First-principles data

Within SevenNet-l3i5 (machine-learned potential), trigonal Ga2AlAsSb2 [No. 156] is found to have a ΔHf of -0.2 eV atom⁻¹.
A film, in (110) orientation, of iron monoaluminide (~8 Å thick) was studied in PBE, where its work function Φ equals 4.6 eV.
Within PBE, rock-salt ZrN [Fm-3m] is found to have a density of states within about 0.4 eV of the Fermi energy of 0.339 states/eV per atom, an arithmetic mean of the Voigt and Reuss shear moduli of 148.7 GPa, an isotropic Young's modulus in the Voigt–Reuss–Hill (VRH) scheme of 372.5 GPa, an elastic constant C11 of 526.0 GPa, an elastic constant C12 of 113.0 GPa and an elastic constant C44 of 119.1 GPa. As measured, it has a shear modulus of 160 GPa, a Young's modulus of 510 GPa (fcc), a C11 of 471 GPa (rock salt), a C12 of 88 GPa (295 K, neutron scattering) and a C44 of 138 GPa (295 K, neutron scattering).
collapsed tetragonal Ca122 was studied in PBE (remark: doubtful: it includes the strain energy of another functional's geometry), where its ΔHf equals -0.5 eV atom⁻¹.
Pt substituting for Ni in NiSi2 [Fm-3m] (1 in 8) was studied in PET-OMat-S (machine-learned potential), where its ΔE_sub equals 0.0 eV.
tetragonal Zr5Te4 [No. 87] was studied in r2SCAN, where its density of states within about 0.2 eV of the Fermi energy equals 0.584 states/eV per atom.
the hexagonal KHgAs(11-20) surface [No. 194] (4.5 Å thick film) was studied in PBEsol, where its ionization energy equals 2.8 eV.
the tetragonal ordered Sc0.6Al0.4N(110) surface [No. 139] (8.7 Å thick film) was studied in PBEsol, where its ionization energy equals 3.7 eV.
orthorhombic ordered PdSi0.5Ge0.5 [No. 26] was studied in PBEsol, where its ΔHf equals -0.6 eV atom⁻¹.
A substitutional Ti impurity at the W site in orthorhombic ordered W0.25Mo0.75C [No. 44] (substituted fraction x = 1/4) was studied in PBEsol, where its density of states within about 0.4 eV of the Fermi energy equals 0.281 states/eV per atom.
Hg substituting for Al (site 1 of 4) in Ti2NbAl9 [C2/m] (1 in 18) was studied in r2SCAN, where its unit cell dimension a equals 13.89 Å, its lattice constant b equals 5.439 Å, its lattice parameter c equals 5.099 Å, its mean dopant–neighbour distance over the 12 closest atoms equals 2.875 Å and its relative change in volume per atom equals 1.943 %.
The (100) surface of MnP-type WP [Pnma] (11.4 Å film) was studied in PBEsol, where its density of states within about 0.2 eV of the Fermi energy equals 0.463 states/eV per atom.
the rhombohedral CdIn4As4S(11-20) surface [No. 160] (4.3 Å thick film) was studied in HSE06, where its ionization energy equals 5.6 eV.
Within PBEsol, ScGaN2 [P3m1] is found to have a density of 4.650 g/cm³, a mean nearest-neighbour distance of 1.997 Å, a unit cell dimension a of 3.328 Å, a lattice parameter c of 15.94 Å and a mean separation ⟨d⟩ between gallium and its 4 closest neighbors of 1.992 Å.
Within PBEsol, the (010) surface of PbSO3 [P21/m] (8.0 Å film) is found to have a γ_surf of 0.4 J/m2.
the monoclinic PdPtTe2(010) surface [No. 11] (8.0 Å thick film) was studied in rev-vdW-DF2, where its work function Φ equals 4.8 eV.
Si2GeO6 [C222] was studied in SevenNet-0 (machine-learned potential) (remark: doubtful: the cell and its end members may not have kept one structure), where its mixing energy relative to SiO2 and GeO2 in the P6222 structure equals 4.867 meV/atom.
KFeSe2 [C2/c] was studied in r2SCAN, where its maximum local spin moment equals 3.335 μ_B. Experiment gives it an ordered moment of 3 μB (for Fe, moment perpendicular to chain).
orthorhombic KAgAlF5 [No. 47] was studied in PBE (remark: doubtful: the cell and its end members may not have kept one structure), where its mixing energy relative to K2AlF5 and Ag2AlF5 in the P4/mmm structure equals -0.852 meV/atom.
Within PBE, the tetragonal Ca3BN3(110) surface [No. 123] (7.5 Å thick film) (remark: doubtful: it includes the strain energy of another functional's geometry) is found to have a γ_surf of 0.7 J/m2.
NiVTe4 [P21/m] was studied in PBEsol, where its density of states within about 0.4 eV of the Fermi energy equals 0.602 states/eV per atom.
Within PBE+D3(BJ), a substitutional Cl impurity at the Se site in hexagonal ordered WS1.5Se0.5 [No. 187] (16.7% Cl-doped) is found to have a theoretical largest spacing between adjacent energy levels near the Fermi level of 0.274 eV and a theoretical gap between the highest occupied and lowest unoccupied levels of 0.000 eV.
Within r2SCAN, tetragonal zinc chromite [No. 141] is found to have a maximum local spin moment of 2.425 μ_B.
The (010) surface of HfTiS4 [Cmmm] (4.2 Å film) was studied in r2SCAN, where its γ_surf equals 0.8 J/m2.
An isolated sheet of orthorhombic boron nitride [No. 42] (3-layer-thick film) was studied in rev-vdW-DF2, where its cleaving energy equals 0.4 J/m2.
V2Mn [P-3m1] was studied in LDA, where its theoretical VBM–CBM gap equals 0.0 eV.
Within r2SCAN, HfSn3O8 [P2/m] is found to have a theoretical largest spacing between adjacent energy levels near the Fermi level of 2.344 eV and a theoretical gap between the highest occupied and lowest unoccupied levels of 2.344 eV.
As substituting for Ge in diamond-cubic Ge [Fd-3m] (3.12% As) was studied in GFN1-xTB (tight binding), where its density of states within about 0.4 eV of the Fermi energy equals 0.208 states/eV per atom.
Within PBE+D3(BJ), a sheet of Hf3ZrS8 [C2/m] (2 layers) is found to have a cleaving energy of 0.4 J/m2.
Within PBEsol, the (11-20) surface of Zn5S3Se2 [R3m] (7.7 Å film) is found to have an electron affinity of 3.6 eV.
the trigonal BeZn2S3(11-20) surface [No. 156] (5.5 Å thick film) was studied in PET-MAD-S 1.6 (machine-learned potential), where its γ_surf equals 0.6 J/m2.
Within MACE-MPA-0 (machine-learned potential), Sr3Ti2RuO9 [P-3m1] is found to have an arithmetic mean of the Voigt and Reuss shear moduli of 81.43 GPa, an isotropic Young's modulus in the Voigt–Reuss–Hill (VRH) scheme of 209.9 GPa, an elastic constant C11 of 274.2 GPa, an elastic constant C12 of 111.2 GPa, an elastic constant C13 of 112.6 GPa and an elastic constant C33 of 271.0 GPa.